Simulation summary

Zn$_{2}$Ba$_{2}$PSbF$_{2}$ (P4mm)
functional: HSE06
V/N: 22.5 Å³ per atom

Al$_{2}$CuBa$_{2}$ (R$\bar{3}$m)
functional: PBEsol
V/N: 31.6 Å³ per atom

Mo$_{2}$Si$_{3}$C$_{5}$ (R3m), +1% (0001) biaxial strain
functional: HISS
V/N: 11.2 Å³ per atom

PtPd2 (Cmcm), -1.5% uniaxial strain along [001]
functional: EAM (force field)
V/N: 14.6 Å³ per atom

AlB2N3 (I-4m2)
functional: PET-MAD-S 1.6 (machine-learned potential)
V/N: 7.3 Å³ per atom

AgCl$_{3}$ (R$\bar{3}$m)
functional: GFN1-xTB (tight binding)
V/N: 25.9 Å³ per atom

MoNbCN (R3m), P = 10 GPa
functional: rMS-RPBEl
V/N: 10.5 Å³ per atom

ZnRh$_{2}$Hf (Immm)
functional: PET-MAD-S 1.6 (machine-learned potential)
V/N: 14.9 Å³ per atom

rock-salt GaTe (Fm-3m)
functional: PBEsol
V/N: 24.2 Å³ per atom
measured: GaTe (C2/m): volume 29.94 Å³/atom (diffraction)

Au$_{3}$AsSe$_{4}$ (I$\bar{4}$2m)
functional: PBEsol
V/N: 25.1 Å³ per atom

In3ScAl2Sb6 (Pmm2)
functional: SevenNet-0 (machine-learned potential)
V/N: 34.3 Å³ per atom

SnNiCu (P4/nmm)
functional: r2SCAN
V/N: 15.0 Å³ per atom